DFT results

Task: estimate the PBEsol result for B3 BeTe.
Answer: cell volume per atom 22.0 Å³ per atom

Task: estimate the AM05 result for In₃GaScAlN₆ [Cm, #8].
Answer: cell volume per atom 13.9 Å³ per atom

Task: estimate the PW91 result for cubic BaZrO3 [Pm-3m].
Answer: cell volume per atom 15.1 Å³ per atom
Experiment gives it a volume of 14.73 Å³/atom (diffraction).

Q: What does PET-OMAD-S (machine-learned potential) give for orthorhombic KO₄Cl?
A: The cell volume per atom is 15.2 Å³ per atom.
In the lab, it shows a volume of 14.80 Å³/atom (120 K, diffraction).

Task: estimate the SevenNet-l3i5 (machine-learned potential) result for ScGaO₃ [R-3, #148].
Answer: cell volume per atom 11.0 Å³ per atom

Q: What does PET-OMat-S (machine-learned potential) give for Cu₂AgTaSe₄ [P-42m, #111]?
A: The cell volume per atom is 25.6 Å³ per atom.

Task: estimate the PBE result for KH [Fm-3m].
Answer: cell volume per atom 23.2 Å³ per atom
When it is measured, the volume is 23.15 Å³/atom (diffraction).

Task: estimate the PBEsol result for MnP-type NiGe.
Answer: cell volume per atom 13.1 Å³ per atom
Experiment gives NiGe (Pnma) a volume of 13.40 Å³/atom (diffraction).

Q: What does PBE+D3(BJ) give for Bi₃SbTe₆ [Cm, #8]?
A: The cell volume per atom is 33.1 Å³ per atom.

Q: What does PBEsol give for Al₃GaN₂As₂ [Fmm2, #42]?
A: The cell volume per atom is 15.8 Å³ per atom.

Task: estimate the PBEsol result for ordered Cd₀.₈Hg₀.₂Te [I-4, #82].
Answer: cell volume per atom 34.2 Å³ per atom

Task: estimate the SevenNet-l3i5 (machine-learned potential) result for Cs₂CdCl₃F [I4mm, #107].
Answer: cell volume per atom 33.2 Å³ per atom

Q: What does PET-OMAD-S (machine-learned potential) give for In₄AlP₄As [R3m, #160]?
A: The cell volume per atom is 24.9 Å³ per atom.

Q: What does PBEsol give for Ag₃NbO₄ [C2/c, #15]?
A: The cell volume per atom is 14.9 Å³ per atom.

Q: What does PBE+D3(BJ) give for ZrPtSe₂Te₂ [Pm, #6]?
A: The cell volume per atom is 23.9 Å³ per atom.

Q: What does PBEsol give for zinc blende InN?
A: The cell volume per atom is 15.5 Å³ per atom.
As measured, InN (P63mc) has a volume of 15.39 Å³/atom (diffraction).

Q: What does PBEsol give for Sc₃InAlN₅ [I4mm, #107]?
A: The cell volume per atom is 11.0 Å³ per atom.

Task: estimate the r2SCAN result for SrScSi4 [I-4m2].
Answer: cell volume per atom 20.1 Å³ per atom

Task: estimate the PBEsol result for Hf2GeSi3 [C2].
Answer: cell volume per atom 16.2 Å³ per atom

Q: What does r2SCAN give for PdTe₂ [Pa-3, #205]?
A: The cell volume per atom is 24.7 Å³ per atom.
In experiments on PdTe2 (P-3m1), the volume is 23.90 Å³/atom (113 K, diffraction).

Q: What does PBE give for YInSc₂AlGaN₆ [C2, #5]?
A: The cell volume per atom is 11.6 Å³ per atom.

Q: What does revPBE give for Zn2BiSbN4 [I-4m2]?
A: The cell volume per atom is 13.1 Å³ per atom.

Q: What does r2SCAN give for HfSnO₄ [I4₁/amd, #141]?
A: The cell volume per atom is 13.0 Å³ per atom.

Q: What does EAM (force field) give for L10 CoPt [P4/mmm]?
A: The cell volume per atom is 12.9 Å³ per atom.
When it is measured, the volume is 13.34 Å³/atom (diffraction).